Calculated properties

With PBEsol+D3, we obtain for AsOF in Cc a CBM effective mass of 0.84 m₀. With SevenNet-l3i5 (machine-learned potential), we obtain for Bi2 Cl1 O4 Sm1 in P4/mmm, #123 an average volume per atom of 18 Å3/atom. Experimentally, it has a volume of 16.90 Å³/atom (diffraction). With PET-MAD-S 1.6 (machine-learned potential), we obtain for Fr4CdP2 in R-3m a G_VRH of 4.09 GPa, an aggregate Young's modulus Y (VRH) of 11.34 GPa, a single-crystal elastic constant C11 of 26.02 GPa, a single-crystal elastic constant C12 of 12.77 GPa, a single-crystal elastic constant C13 of 9.43 GPa and a single-crystal elastic constant C33 of 33.71 GPa. Calculations on Co3 Ir1 Ni1 in Imm2, #44 with GGA-PBEsol yield a near-Fermi-level density of states (DOS, window half-width ≈ 0.4 eV) of 1.306 states/eV per atom and a largest on-site spin moment of 1.663 μ_B. Calculations on S8 Sn3 Ti1 in P3m1, #156 (-1% [1-100] uniaxial strain) with PBE0-1/3 yield a theoretical minimum vertical band gap of 2.755 eV. With GGA-PBEsol, we obtain for Ag3 Ir1 Ni1 Ru2 in Cm, #8 an average volume per atom of 14 Å3/atom. With Stillinger-Weber (force field), we obtain for Cd3 Hg2 S4 Te1 in Imm2, #44 a bulk modulus B of 59 GPa. Calculations on Al5 Nb1 Pt1 Ru5 in I-4m2, #119 with SevenNet-l3i5 (machine-learned potential) yield a G_VRH of 64.06 GPa, an aggregate Young's modulus Y (VRH) of 174.5 GPa, a single-crystal elastic constant C11 of 305.1 GPa, a single-crystal elastic constant C12 of 160.3 GPa, a single-crystal elastic constant C13 of 173.6 GPa and a single-crystal elastic constant C33 of 277.2 GPa. With r²SCAN, we obtain for C5 Mo6 in C2/m, #12 a formation enthalpy of 0.0 eV/atom. With r²SCAN, we obtain for Ca1 O2 in I4/mmm, #139 an average volume per atom of 12 Å3/atom. With GGA-PBEsol, we obtain for Al1 Fe1 in Pm-3m, #221 a magnetization M of 0.3 μ_B/atom. Calculations on Mn3 Mo1 S4 in P-43m, #215 with GGA-PBEsol (remark: doubtful) yield a near-Fermi-level density of states (DOS, window half-width ≈ 0.2 eV) of 0.626 states/eV per atom, an electron spin polarization in an energy window around EF of 81.68 % and a largest on-site spin moment of 3.103 μ_B.